{"formula": "YCo4Sn", "sg": "Cmmm", "xc": "HSEsol", "theoretical band gap [eV]": 0.0}
{"formula": "ZnO", "sg": "I4cm", "case": "-4.5% biaxial strain in the (110) plane", "xc": "optB88-vdW", "theoretical band gap [eV]": 1.2, "observed": "unstrained ZnO (P63mc): band gap = 3.37 eV (powder, 10 K, photoluminescence)"}
{"formula": "LiBaBi", "sg": "P4/nmm", "xc": "HSE06 hybrid DFT", "theoretical band gap [eV]": 0.7}
{"formula": "kyawthuite (SbBiO4)", "xc": "GW (G0W0 from PBEsol)", "theoretical band gap [eV]": 3.8}
{"formula": "ordered Sn0.5Ge0.4Si0.1", "sg": "Imm2", "case": "at 6 GPa", "xc": "HSE06 hybrid DFT", "remark": "doubtful", "theoretical band gap [eV]": 0.2}
{"formula": "MnFe2Pt3", "sg": "P4/mmm", "xc": "MS1", "remark": "not the ground state", "theoretical band gap [eV]": 0.0}
{"formula": "RbTlS", "sg": "R3m", "xc": "vdW-DF-C09", "theoretical band gap [eV]": 1.6}
{"formula": "ordered Ga0.125Al0.875N", "sg": "Cmmm", "case": "biaxially strained by -1% in the (001) plane", "xc": "MS-PBEl", "theoretical band gap [eV]": 4.0}
{"formula": "NaBaP", "sg": "P-62m", "xc": "GW (G0W0 from PBEsol)", "theoretical band gap [eV]": 1.5}
{"formula": "Cr2Mn3Al", "sg": "P4/mmm", "case": "at 20 GPa", "xc": "HSE06 hybrid DFT", "theoretical band gap [eV]": 0.0}
{"formula": "zincblende ZnS", "xc": "DFT (PBEsol)", "theoretical band gap [eV]": 2.1, "observed": "band gap = 3.66 eV (β)"}
{"formula": "Tl2SCl4IBr", "sg": "I4mm", "xc": "evGW@r2SCAN", "theoretical band gap [eV]": 3.1}
{"formula": "GaAsO4", "sg": "C2221", "xc": "sX-LDA", "theoretical band gap [eV]": 5.3}
{"formula": "KLaSTe", "sg": "R3m", "xc": "r2SCAN meta-GGA", "theoretical band gap [eV]": 2.1}
{"formula": "BaFeAsO6", "sg": "P312", "case": "using the BaRuAsO6 cell parameters", "xc": "evGW0@r2SCAN", "theoretical band gap [eV]": 2.9}
{"formula": "Zn3PdAg", "sg": "C2/c", "case": "using the Ni3PdAg cell parameters", "xc": "DFT-LDA", "theoretical band gap [eV]": 0.0}